DFT-LDA predicts that a two-dimensional crystal of alpha-SnO (P4/nmm, no. 129) (2-layer-thick film) has a computed band-gap energy of 0.84 eV. Experimentally, SnO (P4/nmm) has an optical gap of 4.2 eV (nanostructure, 1 layer, electron energy-loss onset).

DFT (PBE) predicts that the (010) surface of brookite TiO2 (Pbca) (4.6 Å film) has a computed band-gap energy of 3.31 eV. In the lab, bulk TiO2 (brookite, Pbca) shows a band gap of 3.2 eV (direct).

HSE06@PBE predicts that 3R-MoSSe has a computed band-gap energy of 1.11 eV. When MoSSe (Janus 1H monolayer, P3m1) is measured, the optical gap is 1.75 eV (monolayer, 77 K, photoluminescence).

PBE0@PBE predicts that a sheet of Ge4Te3Se has a computed band-gap energy of 1.94 eV.

DFT (PBEsol) predicts that Al3SbAs2 (P3m1, no. 156) has a computed band-gap energy of 0.70 eV.

DFT (PBE) gives the (11-20) surface of KYS2 (R-3m) (4.1 Å film) a computed band-gap energy of 3.04 eV. In experiments on KYS2 (R-3m), the band gap is 4.01 eV (doped, band edge in photoluminescence excitation).

DFT (PBEsol) gives the (11-20) surface of Ca2SbCl (P3m1) (9.2 Å film) a computed band-gap energy of 1.30 eV.

HSE06@PBE gives the (001) face of trirutile-type Ta2MgO6 (slab thickness = 18.4 Å) a computed band-gap energy of 4.70 eV. When bulk Ta2MgO6 (P42/mnm) is measured, the band gap is 4.28 eV (absorption edge in optical transmission).